{"compound": "Ta2NbSi2", "space_group": "No. 127", "method": "r2SCAN+SOC", "average DOS within approximately ±0.2 eV of the Fermi level [states/eV per atom]": 0.562}
{"compound": "GeSi2", "space_group": "No. 164", "system": "+1% equibiaxial strain in (0001)", "method": "GW (G0W0@HSE06)", "calculated direct band gap [eV]": 1.902}
{"compound": "W5Pt", "space_group": "No. 65", "method": "HSE", "remark": "without LO-TO splitting", "highest-frequency Γ mode without LO–TO splitting [1/cm]": 204}
{"compound": "Nb4CP2N", "space_group": "No. 164", "method": "GGA-PBEsol", "lowest optical phonon frequency at Γ (imaginary shown as negative) [1/cm]": 114.3, "basal-plane ρe-ph at 300 K [uOhm cm]": 36.62, "300 K lattice-scattering resistivity along c [uOhm cm]": 42.33, "electron-phonon coupling constant λ": 0.973, "mean free path of electrons at 300 K [nm]": 3.239}
{"compound": "calcite-type MgCO3", "method": "DD-r2SCANH", "calculated VBM–CBM gap [eV]": 9.47}
{"compound": "NiSn", "space_group": "No. 221", "method": "SevenNet-0 (machine-learned potential)", "average volume per atom [Å³/atom]": 16.3, "measured": "NiSn (P63/mmc): volume = 18.18 Å³/atom (diffraction)"}
{"compound": "GaSbTeO6", "space_group": "No. 149", "method": "LDA", "remark": "doubtful: it relaxed to a cell whose proportions differ from the given one's by over 8%", "second-order elastic constant C13 [GPa]": 33.68, "second-order elastic constant C33 [GPa]": 39.19, "second-order elastic constant C44 [GPa]": 16.19, "νH": 0.312, "polycrystalline longitudinal elastic wave velocity vl [km s⁻¹]": 4.325, "vt (polycrystal) [km s⁻¹]": 2.258}
{"compound": "SrPbBrCl3", "space_group": "Pmm2", "method": "GGA-PBEsol", "remark": "doubtful", "directionally averaged hole effective mass (harmonic mean) [m_0]": 1.385}
{"compound": "ScAl2B2N5", "space_group": "No. 44", "method": "r²SCAN", "average volume per atom [Å³/atom]": 9.1}
{"compound": "MgPtPd2", "space_group": "No. 123", "system": "-1% equibiaxial strain in (001)", "method": "r²SCAN", "average volume per atom [Å³/atom]": 15.1}
{"compound": "TaVIr10", "space_group": "C2/m", "method": "r²SCAN", "density ρ [g cm⁻³]": 20.82, "mean distance to the closest neighbouring atom [Å]": 2.677, "unit-cell parameter a [Å]": 7.711, "b-axis length [Å]": 7.732, "unit cell dimension c [Å]": 6.077, "conventional unit-cell parameter β [°]": 108.5}
{"compound": "Ti2TaMo2", "space_group": "No. 166", "method": "GGA-PBEsol", "bulk resistivity at room temperature [uOhm cm]": 37.2}